Calculated properties

## MgCdZn2O4 [Pm]
revPBE+D3 results
G_VRH: 28.12 GPa
polycrystalline Young's modulus (Hill): 77.74 GPa

## Cr₂MoO₉ [#65]
PET-MAD-S 1.6 (machine-learned potential) results
G_VRH: 108.7 GPa
polycrystalline Young's modulus (Hill): 270.0 GPa
max. Γ phonon freq. (computed cell): 842.0 cm⁻¹

## cubic CdF₂
DFT-r2SCAN results
G_VRH: 34.66 GPa
polycrystalline Young's modulus (Hill): 94.34 GPa
elastic stiffness constant C11: 190.9 GPa
elastic stiffness constant C12: 74.12 GPa
elastic stiffness constant C44: 24.10 GPa
Hill-averaged Poisson ratio: 0.361
lab value: shear modulus = 33.01 GPa (fluorite, 295 K, Hill average of single-crystal constants, ultrasonic pulse), C11 = 184 GPa (cubic), C12 = 66.7 GPa, C44 = 21.8 GPa (cubic), Poisson's ratio = 0.358 (fluorite, 295 K, Hill average of single-crystal constants, ultrasonic pulse)

## Sc₃S₂N [#71]
MACE-MPA-0 (machine-learned potential) results
G_VRH: 70.14 GPa
polycrystalline Young's modulus (Hill): 170.2 GPa
max. Γ phonon freq. (computed cell): 382.7 cm⁻¹
mixing energy relative to ScS and ScN in the Fm-3m structure: 73.81 meV per atom
Hill-averaged Poisson ratio: 0.213
polycrystalline longitudinal sound velocity: 7.122 km s⁻¹

## YSc₄AlN₆ [#8]
DFT-PBE results
G_VRH: 125.3 GPa
polycrystalline Young's modulus (Hill): 305.1 GPa
max. Γ phonon freq. (computed cell): 667.9 cm⁻¹
mixing energy relative to YSc₅N₆ and YAl₅N₆ in the C2/m structure: 49.03 meV per atom
Hill-averaged Poisson ratio: 0.217
polycrystalline longitudinal sound velocity: 8.762 km s⁻¹

## Zr₂CoNiSi₄ [#6]
PET-OMat-S (machine-learned potential) results
G_VRH: 66.07 GPa
polycrystalline Young's modulus (Hill): 169.4 GPa

## AgCu₂Al₃O₆ [#12]
MACE-MPA-0 (machine-learned potential) results
G_VRH: 73.19 GPa
polycrystalline Young's modulus (Hill): 190.5 GPa

## zinc-blende SiGe [F-43m]
DFT-PBEsol results
G_VRH: 57.17 GPa
polycrystalline Young's modulus (Hill): 138.8 GPa
elastic stiffness constant C11: 137.8 GPa
elastic stiffness constant C12: 52.43 GPa
elastic stiffness constant C44: 69.50 GPa

## InGaSeTe [#160]
PET-OMat-S+D3(BJ) (machine-learned potential) results
G_VRH: 15.55 GPa
polycrystalline Young's modulus (Hill): 38.81 GPa
elastic stiffness constant C11: 60.52 GPa
elastic stiffness constant C12: 20.21 GPa
elastic stiffness constant C13: 10.71 GPa
elastic stiffness constant C33: 36.83 GPa

## SiGe2C5 [I-42m]
PET-OMat-S (machine-learned potential) results
G_VRH: 196.7 GPa
polycrystalline Young's modulus (Hill): 455.4 GPa
mixing energy relative to Si₃Ge and GeC₃ in the P-4m2 structure: -266.2 meV per atom

## CdMnSeTe [#160]
DFT-PBEsol results
remark: not the ground state
G_VRH: 13.90 GPa
polycrystalline Young's modulus (Hill): 37.91 GPa
elastic stiffness constant C11: 72.33 GPa
elastic stiffness constant C12: 40.18 GPa
elastic stiffness constant C13: 32.03 GPa
elastic stiffness constant C33: 67.39 GPa

## Si₄GeSn₃ [#160]
MACE-MPA-0 (machine-learned potential) results
G_VRH: 27.19 GPa
polycrystalline Young's modulus (Hill): 72.13 GPa
elastic stiffness constant C11: 106.6 GPa
elastic stiffness constant C12: 50.63 GPa
elastic stiffness constant C13: 47.38 GPa
elastic stiffness constant C33: 119.8 GPa

## CdHgTe2 [P-4m2]
DFT-PBEsol results
remark: doubtful
G_VRH: 10.84 GPa
polycrystalline Young's modulus (Hill): 29.92 GPa
Hill-averaged Poisson ratio: 0.380
polycrystalline longitudinal sound velocity: 2.860 km s⁻¹
speed of sound (shear waves, polycrystal): 1.258 km s⁻¹
Debye temperature (elastic): 129.9 K

## YAl3P2N2 [Cm]
MACE-MPA-0 (machine-learned potential) results
G_VRH: 35.72 GPa
polycrystalline Young's modulus (Hill): 94.77 GPa
max. Γ phonon freq. (computed cell): 626.9 cm⁻¹
mixing energy relative to YAl₃N₄ and YAl₃P₄ in the Cm structure: 11.18 meV per atom
Hill-averaged Poisson ratio: 0.327
polycrystalline longitudinal sound velocity: 6.577 km s⁻¹

## ZrHfGeSiO₈ [#47]
SevenNet-0 (machine-learned potential) results
G_VRH: 95.89 GPa
polycrystalline Young's modulus (Hill): 250.3 GPa
max. Γ phonon freq. (computed cell): 888.0 cm⁻¹
Hill-averaged Poisson ratio: 0.305
polycrystalline longitudinal sound velocity: 7.422 km s⁻¹
speed of sound (shear waves, polycrystal): 3.931 km s⁻¹

## Al7InP3As2Sb3 [Pm]
PET-OMAD-S (machine-learned potential) results
G_VRH: 31.55 GPa
polycrystalline Young's modulus (Hill): 81.02 GPa
max. Γ phonon freq. (computed cell): 415.6 cm⁻¹
mixing energy relative to In₈P₃As₂Sb₃ and Al₈P₃As₂Sb₃ in the Pm structure: 10.49 meV per atom
Hill-averaged Poisson ratio: 0.284
theoretical Vickers hardness (H_v, empirical model): 4.765 GPa

## SnGe₄Se₂Te₃ [#8]
PET-OMat-S (machine-learned potential) results
G_VRH: 17.77 GPa
polycrystalline Young's modulus (Hill): 44.55 GPa
Hill-averaged Poisson ratio: 0.253
polycrystalline longitudinal sound velocity: 3.074 km s⁻¹
speed of sound (shear waves, polycrystal): 1.767 km s⁻¹
Debye temperature (elastic): 193.1 K

## SnZnSe₂ [#160]
PET-OMat-S+D3(BJ) (machine-learned potential) results
G_VRH: 15.17 GPa
polycrystalline Young's modulus (Hill): 38.45 GPa
elastic stiffness constant C11: 66.60 GPa
elastic stiffness constant C12: 24.48 GPa
elastic stiffness constant C13: 10.21 GPa
elastic stiffness constant C33: 38.79 GPa

## In3P2As [I-4m2]
DFT-PBE results
G_VRH: 29.53 GPa
polycrystalline Young's modulus (Hill): 75.50 GPa
elastic stiffness constant C11: 102.6 GPa
elastic stiffness constant C12: 24.03 GPa
elastic stiffness constant C13: 43.70 GPa
elastic stiffness constant C33: 82.62 GPa

## In₄AsPN₂ [#111]
DFT-PBEsol results
G_VRH: 31.08 GPa
polycrystalline Young's modulus (Hill): 83.31 GPa
mixing energy relative to In₄AsP₃ and In₄AsN₃ in the P-43m structure: 56.45 meV per atom
Hill-averaged Poisson ratio: 0.340
theoretical Vickers hardness (H_v, empirical model): 4.694 GPa
polycrystalline longitudinal sound velocity: 4.630 km s⁻¹

## Cs3KPd2Cl8 [Fmmm]
PET-OMAD-S (machine-learned potential) results
G_VRH: 7.07 GPa
polycrystalline Young's modulus (Hill): 17.66 GPa
max. Γ phonon freq. (computed cell): 327.9 cm⁻¹
mixing energy relative to Cs₂PdCl₄ and K₂PdCl₄ in the P4/mmm structure: 4.987 meV per atom
Hill-averaged Poisson ratio: 0.248
polycrystalline longitudinal sound velocity: 2.552 km s⁻¹

## Mg3CdO4 [P-43m]
MACE-MPA-0 (machine-learned potential) results
G_VRH: 36.31 GPa
polycrystalline Young's modulus (Hill): 96.52 GPa
max. Γ phonon freq. (computed cell): 504.2 cm⁻¹
mixing energy relative to CdO and MgO in the F-43m structure: 11.71 meV per atom
Hill-averaged Poisson ratio: 0.329
polycrystalline longitudinal sound velocity: 6.052 km s⁻¹

## Bi3Sb3SeS2Te6 [Cm]
MACE-MPA-0+D3(BJ) (machine-learned potential) results
G_VRH: 18.28 GPa
polycrystalline Young's modulus (Hill): 46.58 GPa
max. Γ phonon freq. (computed cell): 203.6 cm⁻¹
mixing energy relative to BiSbSeTe₂ and BiSbSTe₂ in the R3m structure: 1.879 meV per atom

## Fe₃Pt₆Ni₂Ag [#12]
MACE-MPA-0 (machine-learned potential) results
G_VRH: 83.64 GPa
polycrystalline Young's modulus (Hill): 221.8 GPa
max. Γ phonon freq. (computed cell): 230.8 cm⁻¹
mixing energy relative to FePt₂Ni and FePt₂Ag in the P4/mmm structure: 13.83 meV per atom
Hill-averaged Poisson ratio: 0.326
polycrystalline longitudinal sound velocity: 4.628 km s⁻¹

## InGaAl3As5 [Cm]
SevenNet-l3i5 (machine-learned potential) results
G_VRH: 29.37 GPa
polycrystalline Young's modulus (Hill): 75.78 GPa
max. Γ phonon freq. (computed cell): 347.2 cm⁻¹
Hill-averaged Poisson ratio: 0.290
theoretical Vickers hardness (H_v, empirical model): 4.436 GPa
polycrystalline longitudinal sound velocity: 4.817 km s⁻¹

## Ti₂VC₃ [#71]
PET-MAD-S 1.6 (machine-learned potential) results
G_VRH: 164.0 GPa
polycrystalline Young's modulus (Hill): 400.2 GPa
max. Γ phonon freq. (computed cell): 661.6 cm⁻¹
mixing energy relative to TiC and VC in the Fm-3m structure: -5.574 meV per atom
Hill-averaged Poisson ratio: 0.220
polycrystalline longitudinal sound velocity: 9.421 km s⁻¹

## Ga₄AsP₃ [#215]
DFT (LDA) results
G_VRH: 53.71 GPa
polycrystalline Young's modulus (Hill): 133.3 GPa
mixing energy relative to GaAs and GaP in the F-43m structure: 6.722 meV per atom
Hill-averaged Poisson ratio: 0.241
theoretical Vickers hardness (H_v, empirical model): 8.111 GPa
polycrystalline longitudinal sound velocity: 5.869 km s⁻¹

## ZnHfO₃ [#161]
DFT-PBE results
G_VRH: 77.23 GPa
polycrystalline Young's modulus (Hill): 200.3 GPa
elastic stiffness constant C11: 288.3 GPa
elastic stiffness constant C12: 127.2 GPa
elastic stiffness constant C13: 105.6 GPa
elastic stiffness constant C33: 237.8 GPa

## SnGeSi6 [Cm]
DFT-PBEsol results
G_VRH: 52.83 GPa
polycrystalline Young's modulus (Hill): 130.4 GPa
mixing energy relative to GeSi₃ and SnSi₃ in the C2/m structure: 2.867 meV per atom
Hill-averaged Poisson ratio: 0.234
theoretical Vickers hardness (H_v, empirical model): 7.978 GPa
polycrystalline longitudinal sound velocity: 6.670 km s⁻¹

## beta-Ga2O3 [C2/m]
DFT-PBE results
G_VRH: 69.10 GPa
polycrystalline Young's modulus (Hill): 180.7 GPa
lab value: shear modulus = 88 GPa (β, 298 K, Voigt average of measured single-crystal stiffnesses), Young's modulus = 209.3 GPa (single crystal, resonant ultrasound spectroscopy)

## Si3GeSn2 [P3m1]
DFT-PBE results
remark: doubtful
G_VRH: 39.75 GPa
polycrystalline Young's modulus (Hill): 97.44 GPa
elastic stiffness constant C11: 117.8 GPa
elastic stiffness constant C12: 32.73 GPa
elastic stiffness constant C13: 25.77 GPa
elastic stiffness constant C33: 128.7 GPa

## NaScNCl [#160]
DFT-PBEsol results
G_VRH: 44.79 GPa
polycrystalline Young's modulus (Hill): 111.2 GPa
elastic stiffness constant C11: 172.2 GPa
elastic stiffness constant C12: 54.64 GPa
elastic stiffness constant C13: 25.33 GPa
elastic stiffness constant C33: 111.9 GPa